Calculated properties

AlP3 (space group Im-3) | DFT (r2SCAN) | average volume per atom: 18.2 Å³ per atom
Na2Sm2Hg2Tl3 (space group P-3m1) | DFT (r2SCAN) | average volume per atom: 26.6 Å³ per atom
Mg2Zr (space group I4/mmm) | DFT (r2SCAN) | average volume per atom: 22.3 Å³ per atom
Na2TlBi (space group Fm-3m) | DFT (r2SCAN) | average volume per atom: 27.9 Å³ per atom
copper(I) oxide (space group Pn-3m) | r2SCAN+rVV10 | average volume per atom: 12.6 Å³ per atom; vs expt.: volume = 12.96 Å³/atom (diffraction)
LiTaMoO6 (space group P-421m) | DFT (r2SCAN) | average volume per atom: 11.2 Å³ per atom
CaY2Po3 (space group P-3m1) | DFT (PBEsol) | average volume per atom: 31.4 Å³ per atom
KCdBS3 (space group P1) | DFT (r2SCAN) | average volume per atom: 23.3 Å³ per atom
YBiBr6 (space group R3) | r2SCAN+rVV10 | average volume per atom: 34.7 Å³ per atom
LuScNi2B8 (space group Amm2) | DFT (r2SCAN) | average volume per atom: 9.0 Å³ per atom
NaSrSbI2 (space group P4/nmm) | r2SCAN+rVV10 | average volume per atom: 33.4 Å³ per atom
LiTiPd2 (space group P4/mmm) | DFT (r2SCAN) | average volume per atom: 14.5 Å³ per atom